Computed values

| Formula | Symmetry | System | experiment | Functional | Remark | Result |
|---|---|---|---|---|---|---|
| Mg3CdS4 | R-3m | - | - | DFT-LDA | doubtful: it includes the strain energy of another functional's geometry | energy of formation -1.33 eV per atom |
| ZrIrPtZn | No. 119 | - | - | DFT (PBEsol) | without LO-TO splitting | top optical phonon 229 cm⁻¹ |
| Ga3PO7 | R3m | - | volume 11.06 Å³/atom (293 K, diffraction) | r2SCAN+D4 | - | volume 11.0 Å³ per atom |
| Bi2Ge2O7 | No. 12 | at 12 GPa | - | HSE06 hybrid DFT | - | calculated band gap 3.41 eV |
| ThOHCl | No. 166 | - | - | SevenNet-0+D3(BJ) (machine-learned potential) | - | elastic constant C44 4.33 GPa; Poisson's ratio (Hill average) 0.298 |
| ordered Mg1.5Zn0.5YSi2 | No. 69 | - | - | HSE12 | - | transverse speed of sound in a polycrystal 3.557 km/s; elastic Debye temperature 437.9 K |
| ordered Sc0.5In0.5N | No. 129 | - | - | SevenNet-0 (machine-learned potential) | - | bulk modulus 180 GPa |
| ordered Mg0.75Zn0.25O | No. 129 | -2.25% biaxial strain in the (001) plane | - | DFT (PBEsol) | - | lowest optical phonon at the zone centre (negative if imaginary) 90.15 cm⁻¹; mean lattice thermal conductivity at 300 K 21.53 W/(m K); lattice thermal conductivity across the c axis at 300 K 25.66 W/(m K); lattice thermal conductivity along the c axis at 300 K 13.25 W/(m K); mean lattice thermal conductivity at 300 K with a single isotope of each element 22.63 W/(m K) |
| SnPt2Se6 | No. 12 | - | - | optB88-vdW | doubtful: the gap is so narrow that the bands may be inverted | mean electron mass 0.38 electron masses |
| Al2WO6 | No. 162 | - | - | DFT (PBEsol) | - | elastic constant C13 167.8 GPa; elastic constant C33 431.5 GPa; elastic constant C44 218.3 GPa; Poisson's ratio (Hill average) 0.226; longitudinal speed of sound in a polycrystal 8.583 km/s; transverse speed of sound in a polycrystal 5.110 km/s |
| CdCN2 (cadmium cyanamide) | No. 166 | -0.75% uniaxial strain along [11-20] | unstrained CdCN2 (R-3m): volume 13.10 Å³/atom (diffraction) | optB86b-vdW | - | volume 13.3 Å³ per atom |
| Si3C | No. 31 | -1% biaxial strain in the (100) plane | - | r2SCAN meta-GGA | - | calculated band gap 0.00 eV |
| Lu2HfO5 | C2/c | - | - | DFT (PBEsol) | - | volume 13.4 Å³ per atom |
| B3PAsSb | Cm | - | - | DFT (PBEsol) | - | volume 14.2 Å³ per atom |
| Al2GeS | No. 122 | -1% biaxial strain in the (110) plane | - | DFT (PBEsol) | - | energy relative to the unstrained cell 1.873 meV/atom; mean in-plane stress, positive in tension -1.386 GPa |
| ordered Hf0.25Zr0.75O2 | No. 10 | - | - | DFT (PBEsol) | - | volume 12.7 Å³ per atom |
| LaAgIn2 | No. 160 | - | - | optB88-vdW | - | volume 25.5 Å³ per atom |
| Ga4AlAs3N2 | No. 5 | - | - | AK13 | - | mean electron mass 0.13 electron masses |
| PdCu2Sn2 | No. 187 | - | - | SOGGA | - | density of states within about 0.2 eV of the Fermi level 0.268 states/eV per atom |
| K2TlCl3 | No. 71 | +0.5% biaxial strain in the (100) plane | - | DFT-LDA | without LO-TO splitting | top optical phonon 164 cm⁻¹ |
| La3ZnN | No. 123 | - | - | WC | - | energy of formation -0.72 eV per atom |
| ordered CuZn2Ge0.5Si0.5 | No. 187 | - | - | DFT-LDA | - | density of states within about 0.2 eV of the Fermi level 0.307 states/eV per atom |
| Sc2InYN4 | No. 10 | - | - | DFT (PBEsol) | - | volume 12.3 Å³ per atom |
| ordered GaTe0.5S0.5 | No. 160 | - | - | r2SCAN meta-GGA | - | energy of formation -0.25 eV per atom |